Computed values

iron (Fe) (space group I4/mmm, tetragonal), (001) in-plane biaxial strain of -1.5% | PBE | calculated band gap: 0.00 eV [lab value: unstrained Fe (Im-3m): band gap = 0 eV (a metal, no gap)]